{"compound": "Cs3NiO4", "space_group": "Pnma", "method": "r2SCAN+U", "largest site-resolved magnetic moment [μ_B]": 2.07, "μ_0M_s [T]": 0.00, "energy of the lowest non-ferromagnetic order relative to the ferromagnetic state [meV per magnetic atom]": -5}
{"compound": "perovskite lutetium chromite", "system": "transition: Néel", "method": "r2SCAN+U fit to orders, mean field", "MFA antiferromagnetic transition temperature T_N by energy-mapping analysis [K]": 71}
{"compound": "CsFeVO4", "space_group": "I-4, tetragonal", "method": "DFT (r2SCAN)", "magnetization M [Bohr magnetons per atom]": 0.57}
{"compound": "WMnFeB2", "space_group": "Cmmm", "method": "DFT (r2SCAN)", "mass per unit volume [g cm⁻³]": 10.59, "cohesive energy of the solid [eV atom⁻¹]": 5.98, "electronic DOS g(EF) [per eV per atom]": 0.517}
{"compound": "TlPbBr3", "space_group": "R-3, rhombohedral", "method": "r2SCAN+rVV10", "calculated band gap [eV]": 3.27}
{"compound": "NiCoMnF6", "space_group": "P-31c, trigonal", "method": "PBE0", "Eg^PBE0 [eV]": 5.68}
{"compound": "half-Heusler NaMgP", "method": "HSEsol", "E_form [eV atom⁻¹]": -0.60}
{"compound": "KSbS2", "space_group": "C2/c, monoclinic", "experiment": "band gap 1.67 eV (polycrystal, 300 K, database entry flagged as not calculated)", "method": "hybrid DFT (HSE06)", "calculated band gap [eV]": 2.30}
{"compound": "Cu2FeCrO4", "space_group": "P2/m", "method": "r2SCAN+U", "mass per unit volume [g cm⁻³]": 5.56, "signed distance to the hull of all other phases (positive above) [meV per atom]": 7}
{"compound": "NaVTeO6", "space_group": "P3, trigonal", "method": "DFT (PBEsol)", "magnetization M [Bohr magnetons per atom]": 0.00}
{"compound": "Li2BeCl4", "space_group": "P-42m", "experiment": "Li2BeCl4 (phase not stated): formation enthalpy -1320 kJ/mol (298 K)", "method": "r2SCANh", "E_form [eV atom⁻¹]": -1.89}
{"compound": "vanadium(II) fluoride", "space_group": "Pbcn, orthorhombic", "method": "r2SCAN+U", "largest site-resolved magnetic moment [μ_B]": 2.28, "μ_0M_s [T]": 0.00, "energy of the lowest non-ferromagnetic order relative to the ferromagnetic state [meV per magnetic atom]": -12}
{"compound": "titanium trichloride", "space_group": "C2/c, monoclinic", "experiment": "TiCl3 (hexagonal): density 2.64 g/cm³ (298 K)", "method": "r2SCAN+U", "mass per unit volume [g cm⁻³]": 2.80, "signed distance to the hull of all other phases (positive above) [meV per atom]": 74}
{"compound": "In2WO6", "space_group": "P21212", "method": "DFT (r2SCAN)", "magnetization M [Bohr magnetons per atom]": 0.00}
{"compound": "La4Mn2PdRhO12", "space_group": "P-1", "method": "r2SCAN+U", "E_form [eV atom⁻¹]": -2.67}
{"compound": "NaGdTiGeO6", "space_group": "P2_1, monoclinic", "method": "r2SCAN+U", "E_form [eV atom⁻¹]": -2.89}
{"compound": "CaNi2SiAs", "space_group": "P4/nmm, tetragonal", "method": "r2SCAN+rVV10", "magnetization M [Bohr magnetons per atom]": 0.00}
{"compound": "Sr2Pb(PO4)2", "space_group": "R3m, rhombohedral", "method": "r2SCAN+rVV10", "mass per unit volume [g cm⁻³]": 5.68, "cohesive energy of the solid [eV atom⁻¹]": 5.69}
{"compound": "Ca2CuZn2P3", "space_group": "P63/mmc", "method": "hybrid DFT (HSE06)", "calculated direct band gap [eV]": 1.30}
{"compound": "Re2MnNiSi2", "space_group": "Cmcm, orthorhombic", "system": "no spin", "method": "DFT (r2SCAN)", "bulk modulus [GPa]": 307}
{"compound": "CrZn2", "space_group": "P6/mmm, hexagonal", "method": "DFT (PBE)", "magnetization M [Bohr magnetons per atom]": 0.00}
{"compound": "Rb2PtAu2", "space_group": "Immm", "method": "DFT (r2SCAN)", "calculated band gap [eV]": 0.00}
{"compound": "barium vanadium sulfide", "space_group": "P6_3/mmc, hexagonal", "method": "DFT (r2SCAN)", "E_form [eV atom⁻¹]": -1.59}
{"compound": "cubic antifluorite K2IrCl6", "experiment": "formation enthalpy -1197 kJ/mol (single crystal, 298 K)", "method": "DFT (PBE)", "E_form [eV atom⁻¹]": -1.22}